Calculated properties

We ran DFT (LDA) on Al4NP2As in P3m1, no. 156 (remark: doubtful: it includes the strain energy of another functional's geometry) and found that its E_form is -0.63 eV/atom.

When HfZr3Pb2As2 in P-6m2, no. 187 is calculated with mBEEF (remark: doubtful: it includes the strain energy of another functional's geometry), the E_form is -0.73 eV/atom.

In the lab, K2UO4 (I4/mmm) shows a formation enthalpy of -1920 kJ/mol (298.15 K, solution calorimetry). When K2UO4 in I4/mmm is calculated with DFT-HSE06, the E_form is -2.79 eV/atom.

When USn in Pm-3m is calculated with DFT-HSE06, the E_form is -0.33 eV/atom.

We ran SOGGA on Cu3I2ClBr6 in C2/m and found that its E_form is -0.27 eV/atom.

When Ba2CaRuS6 in I4/m, no. 87 is calculated with DFT-r2SCAN, the E_form is -1.40 eV/atom.

We ran SCAN+rVV10 on In4S4TeSe in Cm (remark: doubtful: it includes the strain energy of another functional's geometry) and found that its E_form is -0.60 eV/atom.

We ran DFT-r2SCAN on LaLuPBi in R3m, no. 160 and found that its E_form is -1.40 eV/atom.